Calculated properties

1. In3CuCo (11-20) surface (space group P3m1), 6.6-Å-thick slab: DFT-PBEsol theoretical E_g 0.00 eV
2. Sc3Cu2 (space group P4/mmm), (110) surface, 9.1 Å film: DFT-HSE06 theoretical E_g 0.00 eV
3. CsGeBiBr6 (11-20) surface (space group P312), 10.9-Å-thick slab: HSE12s theoretical E_g 3.51 eV
4. PdCoSi4 (space group R-3m): GAM theoretical E_g 0.00 eV
5. In3Sr2Ba (101) surface (space group P4/mmm), 7.7-Å-thick slab: DFT-HSE06 theoretical E_g 0.00 eV
6. Cu2IrMg4, film with its surfaces parallel to the (0001) planes, thickness: approx. 14 Å, indexing: ordered cell, substitution: Cd for outermost Mg: DFT-PBEsol theoretical E_g 0.00 eV
7. Si5C3 (space group I-42m): LC-ωPBE theoretical E_g 5.50 eV
8. VZrGe (space group I4/mmm): r²SCAN+rVV10 theoretical E_g 0.00 eV
9. Mn5Nb4Zr (101) surface (space group P4/mmm), 6.0-Å-thick slab: DFT-HSE06 theoretical E_g 0.00 eV
10. Ga2Co4Mn2C (101) surface (space group I4/mmm), 12.6-Å-thick slab: DFT-HSE06 theoretical E_g 0.00 eV
11. layered perovskite Sr2RuO4 (space group I4/mmm), (001) surface, 12.7 Å film: vdW-DF-cx theoretical E_g 0.00 eV
12. AgPtW (space group P4/nmm): DFT-HSE06 theoretical E_g 0.00 eV
13. Y3CBi (10-10) surface (space group P63/mmc), 11.7-Å-thick slab: HSEsol theoretical E_g 0.00 eV
14. YbDS, film with its surfaces parallel to the (110) planes, ca. 11 Å thick, outermost oxygen exchanged for sulfur: DFT-HSE06 (remark: 4f levels left out) theoretical E_g 5.11 eV
15. bismuth niobate (space group I41/a): DFT (LDA) theoretical E_g 2.60 eV [measured: BiNbO4 (phase not stated): band gap = 2.6 eV]
16. CuW4Ta5 (space group P4/mmm): SG4 theoretical E_g 0.00 eV
17. MnP-type platinum monogermanide (space group Pnma): DFT-r2SCAN theoretical E_g 0.00 eV [measured: band gap = 0 eV (a metal, no gap)]
18. PdPtNi2GeTi (space group P4mm): DFT-HSE06 theoretical E_g 0.00 eV
19. zinc perrhenate (space group P-3m1), 2D form, 1 ML: TASK theoretical E_g 4.87 eV
20. GaMgAs (001) surface (space group C2), 22.5-Å-thick slab: DFT-HSE06 (remark: doubtful: the cells may differ in a second way, such as a distortion that only some of them made, so their differences needn't come from the stated change) theoretical E_g 0.63 eV
21. PtCaGe (100) surface (space group Imm2), 6.5-Å-thick slab: DFT-HSE06 theoretical E_g 0.00 eV
22. BiSn6Ni (110) surface (space group C2/m), 10.3-Å-thick slab: DFT-r2SCAN theoretical E_g 0.00 eV
23. AuCu3-type YTl3 (space group Pm-3m), (111) surface, 10.8 Å film: DFT-HSE06 theoretical E_g 0.00 eV [measured: bulk YTl3 (L1_2, Pm-3m): band gap = 0 eV (a metal, no gap)]
24. In2Rb2As2O (space group C2/m): HSEsol theoretical E_g 1.41 eV
25. niobium disulphide (space group P-6m2), 2D form, N = 2 layers: HSE06+D3(BJ) theoretical E_g 0.00 eV [measured: bulk NbS2 (phase not stated): band gap = 0 eV (a metal, no gap)]
26. CdGeAs2 (space group Fdd2): vdW-DF-cx theoretical E_g 0.00 eV [measured: CdGeAs2 (I-42d): band gap = 0.53 eV (0 K)]
27. Pd2Mg (001) surface (space group Pnma), 4.1-Å-thick slab: DFT-HSE06 theoretical E_g 0.00 eV
28. GaAl3Ni8Ti2Sc2 (space group Cm): DFT-HSE06 theoretical E_g 0.00 eV
29. MoBi2O6 (space group C2/m): DFT-HSE06 theoretical E_g 2.54 eV [measured: MoBi2O6 (orthorhombic gamma (Aurivillius), Pca21): band gap = 2.64 eV (powder, UV-visible diffuse reflectance)]
30. Zn2Co5Fe (space group I4/mmm): DFT-HSE06 theoretical E_g 0.00 eV
31. Li3MgO (space group R-3m): AM05+U theoretical E_g 0.00 eV
32. Y6C3Br4Cl2 (space group P-1): HSE06+D3 theoretical E_g 1.65 eV